Simulation summary

Compound  Symmetry  expt.  Method  Remark  Magnetization M [Bohr magnetons per atom]
MnSnTeO₆  P321  saturation moment per atom 0.5444 μB (chiral trigonal, MnSb2O6 type, powder, 2.5 K, pulsed-field magnetisation)  HSE  the magnetic order is undecided  0.0